Q: What does GGA-PBEsol give for orthorhombic lead aluminum hafnium oxide (PbAl2HfO6) (Imm2)?
A: The me* is 1.10 m_0.

Q: What does PET-OMat-S (machine-learned potential) give for trigonal In3PAs2 (P3m1) (+1% [0001] uniaxial strain) (remark: without LO-TO splitting)?
A: The highest-frequency Γ mode without LO–TO splitting is 287 cm-1.

Task: estimate the GGA-PBE result for marcasite iron disulphide (Pnnm) ((001) plane strained biaxially by +2%).
Answer: calculated Eg^dir 0.962 eV

Q: What does GW (G0W0 from PBE) give for hexagonal BeSc2P2Te (P-6m2)?
A: The calculated band gap Eg is 1.34 eV.

Q: What does GGA-PBE give for tetragonal calcium tungsten oxide (I41/a) (-3% (001) biaxial strain, out-of-plane dimension fixed) (remark: doubtful)?
A: The elastic strain energy is 17.05 meV/atom.

Q: What does GGA-PBEsol give for Pb3SnTi2O9 (Pm)?
A: The average of the 6 shortest interatomic distances from the Sn site is 2.054 angstrom.

Q: What does GGA-PBE give for hexagonal yttrium cobalt antimonide (Y2CoSb2) (P63/mmc)?
A: The magnetic moment per atom is 0.19 μB per atom.

Q: What does GGA-PBEsol give for NaCl-type tin(II) sulfide?
A: The density is 5.303 g/cm^3, the mean nearest-neighbor separation is 2.869 angstrom, the lattice parameter a is 5.737 angstrom and the average of the 6 shortest interatomic distances from the S site is 2.869 angstrom.
Measurements on it find a = 5.8 Å (diffraction). Measurements on SnS (orthorhombic, Pnma) find a density of 5.08 g/cm³.

Task: estimate the DFT-LDA result for hexagonal tantalum monocarbide (P63/mmc) (relaxed from the NiAs structure type).
Answer: density 14.16 g/cm^3, mean nearest-neighbor separation 2.249 angstrom, lattice parameter a 3.086 angstrom, cell parameter along the c axis 5.489 angstrom and minimum pair distance r_min around Ta sites 2.249 angstrom
Measurements on TaC (NaCl type, Fm-3m) find a density of 14.5 g/cm³ (X-ray density).

Q: What does GGA-PBE give for SiO2 (C2/c) (+1.6% biaxial strain in the (010) plane)?
A: The me* is 0.55 m_0.
In the lab, SiO2 (amorphous) shows an electron mass of 0.5 m_e (film, tunnelling effective mass, thermally grown thin oxide, Fowler-Nordheim tunnelling).

Task: estimate the GGA-PBEsol result for orthorhombic ordered Mo0.5W0.5 (Cmmm).
Answer: cell volume per atom 15.5 Å^3/atom

Task: estimate the GGA-PBEsol result for orthorhombic Mo-Fe-Sn compound Mo3Fe3Sn2 (Amm2).
Answer: calculated band gap Eg 0.00 eV

Q: What does r2SCAN meta-GGA give for LiAu2As2 (I4/mmm)?
A: The density of electronic states g(E) within roughly 0.2 eV on either side of the Fermi level is 0.213 states/eV per atom.

Task: estimate the r2SCAN meta-GGA result for HfWO5 (Pmma) (at 10 GPa) (remark: without LO-TO splitting).
Answer: highest-frequency Γ mode without LO–TO splitting 1041 cm-1

Q: What does PET-OMAD-S (machine-learned potential) give for hexagonal Al4PNS3 (P-6m2) (remark: without LO-TO splitting)?
A: The highest-frequency Γ mode without LO–TO splitting is 512 cm-1.

Q: What does GGA-PBEsol give for B2 NiAl (Pm-3m) (-1.6% uniaxial strain along [001])?
A: The density of electronic states g(E) within roughly 0.2 eV on either side of the Fermi level is 0.410 states/eV per atom, the mean carrier speed at the Fermi energy is 7.407 10⁵ m/s, the elastic strain energy is 0.886 meV/atom and the uniaxial tensile stress (negative in compression) is -1.688 GPa.

Task: estimate the r2SCAN meta-GGA result for TlInP2 (R3m).
Answer: cell volume per atom 26.6 Å^3/atom

Task: estimate the PET-MAD-S 1.6+D3(BJ) (machine-learned potential) result for orthorhombic RuAsP (Pmn21) (-2.25% [001] uniaxial strain).
Answer: elastic strain energy 9.019 meV/atom and uniaxial tensile stress (negative in compression) -8.491 GPa

Q: What does GGA-PBEsol give for Cu2NiSn (Amm2) (-1.2% uniaxial strain along [010])?
A: The density of electronic states g(E) within roughly 0.2 eV on either side of the Fermi level is 0.441 states/eV per atom, the elastic strain energy is 0.817 meV/atom and the uniaxial tensile stress (negative in compression) is -1.576 GPa.

Task: estimate the GGA-PBE result for Mn2AlAs3 (P-6m2) (at 3 GPa).
Answer: magnetic moment per atom 0.91 μB per atom

Q: What does GGA-PBE give for cubic ordered Hf0.75Ti0.25N (Pm-3m)?
A: The cell volume per atom is 11.3 Å^3/atom.

Task: estimate the PET-OMAD-S (machine-learned potential) result for monoclinic platinum palladium telluride (PtPdTe4) (P21/c) (+2.4% [001] uniaxial strain).
Answer: cell volume per atom 23.9 Å^3/atom

Q: What does DFT-LDA give for cubic Hf-Co compound HfCo2 (Fd-3m) (pressurized to 3 GPa) (remark: without LO-TO splitting)?
A: The highest-frequency Γ mode without LO–TO splitting is 349 cm-1.

Q: What does SevenNet-l3i5 (machine-learned potential) give for cubic ordered Al0.75In0.25P (P-43m) (+1% (001) biaxial strain, out-of-plane dimension fixed)?
A: The elastic strain energy is 2.253 meV/atom and the average of the two in-plane principal stresses (tension taken as positive) is 1.593 GPa.